DFT results

tetragonal Na₃BiSe₄ in I4̄2m, tetragonal by HSE06 hybrid DFT -> theoretical band gap 1.74 eV
chalcopyrite MgSiAs2 in I-42d, +0.8% biaxial strain in the (100) plane by DD-r2SCANH -> theoretical band gap 2.00 eV [measured: unstrained MgSiAs2 (I-42d): band gap 1.83 eV]
rhombohedral Zn₂Si in R3̄m, rhombohedral by r2SCAN+rVV10 -> theoretical band gap 0.00 eV
orthorhombic Ca₃In₂Al in Cmmm, orthorhombic, at the lattice parameters of Ca₃In₂Sn by GGA-PBEsol -> theoretical band gap 0.00 eV
trigonal Pb₂SeTe in P3m1, trigonal, 0.5 GPa by SCAN -> theoretical band gap 1.00 eV [measured: PbSe0.5Te0.5 (alloy, Fm-3m) at ambient pressure: band gap 0.3 eV (300 K, optical gap)]
tetragonal Mg₂Zr₂Li in I4/mmm, tetragonal by GGA-PBEsol -> theoretical band gap 0.00 eV
In7AlAs8 in F-43m by evGW@r2SCAN -> theoretical band gap 0.63 eV
tetragonal Sc₂HfCu in P4/mmm, tetragonal, uniaxial strain ∥ [001]: -1% by HSE12s+SOC -> theoretical band gap 0.00 eV
monoclinic Pb₃Se₂Te in C2/c, monoclinic by TASK -> theoretical band gap 1.49 eV
triclinic AlSe₂ in P1̄, triclinic by DFT-LDA -> theoretical band gap 0.78 eV
Ni4Ag in Immm by BLYP -> theoretical band gap 0.00 eV
monoclinic GeTe₂ in P2₁/c, monoclinic, at the lattice parameters of SiTe₂ by HSEsol+SOC -> theoretical band gap 0.24 eV [measured: GeTe2 (amorphous): optical gap 0.85 eV (film, as-deposited, 100 nm thick, Tauc plot)]
orthorhombic CuAuIn in Imma, orthorhombic by HSE06 hybrid DFT -> theoretical band gap 0.00 eV
hexagonal InAuO₂ in P6₃/mmc, hexagonal by HSE06 hybrid DFT -> theoretical band gap 1.09 eV
MgCd4SeS4 in I-4 by PBEsol+D3(BJ) -> theoretical band gap 1.23 eV
orthorhombic WP by HSE06 hybrid DFT -> theoretical band gap 0.00 eV [measured: band gap 0 eV (B31, a metal, no gap)]
orthorhombic TiTaRuAl₃ in Amm2, orthorhombic by r2SCAN meta-GGA -> theoretical band gap 0.00 eV
rhombohedral SnGe₂Sb₂Te₆ in R3m, rhombohedral, 2 GPa by HSE06 hybrid DFT -> theoretical band gap 0.00 eV
tetragonal In₄SbPBi₂ in I4̄, tetragonal by HSEsol -> theoretical band gap 0.00 eV
tetragonal Pt₄NbV₃ in I4/mmm, tetragonal by HSE12 -> theoretical band gap 0.00 eV
rhombohedral TaV₂N₃ in R32, rhombohedral, at the lattice parameters of TaW₂N₃ by GGA-PBEsol -> theoretical band gap 0.00 eV
tetragonal In₄AlPBi₄ in I4̄m2, tetragonal by HISS -> theoretical band gap 0.00 eV
rhombohedral YTl₂InCl₆ in R3, rhombohedral by DD-PBE0 -> theoretical band gap 5.14 eV
Al3As2Sb in I-4m2, -4.5% biaxial strain in the (001) plane by HSE06 hybrid DFT -> theoretical band gap 1.31 eV
In2AlGa3N6 in P1 by PBE0 -> theoretical band gap 2.95 eV
rhombohedral In₃GaP₂Sb₂ in R3m, rhombohedral, (0001) biaxial strain, ε = +3.6% by rev-vdW-DF2 -> theoretical band gap 0.00 eV
monoclinic Cd₄SeTe₃ in Pm, monoclinic, -1.5% biaxial (001) strain at constant perpendicular cell length by r2SCAN meta-GGA -> theoretical band gap 0.99 eV
tetragonal KCd₂AlS₄ in I4̄2m, tetragonal by HSE06 hybrid DFT -> theoretical band gap 2.53 eV
monoclinic InGa₄As₄Sb in Cm, monoclinic by SCAN+rVV10 (remark: doubtful: the gap is so narrow that the bands may be crossed or inverted) -> theoretical band gap 0.08 eV
monoclinic ScNbO₄ in C2/m, monoclinic, (001) biaxial strain, ε = +1.6% by GW (G₀W₀@PBEsol) -> theoretical band gap 5.06 eV [measured: unstrained ScNbO4 (monoclinic wolframite-type, P2/c): band gap 4.8 eV (powder, UV-vis diffuse reflectance)]
Ti2SiGe in P2/m by OFR2 -> theoretical band gap 0.00 eV
Ti4N3 in I4/mmm by HSE06 hybrid DFT -> theoretical band gap 0.00 eV